Calculated properties

Task: estimate the DFT (PBEsol) result for Er1 O3 Pb1 Tl1 (Pnma) (remark: 4f moments left out).
Answer: magnetization M 0.00 μ_B/atom

Q: What does r2SCAN+rVV10 give for SrMo2O5(SeO3)2 (P-1)?
A: The average volume per atom is 14.5 Å^3/atom.
In the lab, SrMo2O5(SeO3)2 (P-1) shows a volume of 14.75 Å³/atom (200 K, diffraction).

Task: estimate the optB86b-vdW result for C1 I2 Y2 (R-3m).
Answer: average volume per atom 26.6 Å^3/atom

Task: estimate the r2SCAN+rVV10 result for Na3YBr6 (C2/m).
Answer: magnetization M 0.00 μ_B/atom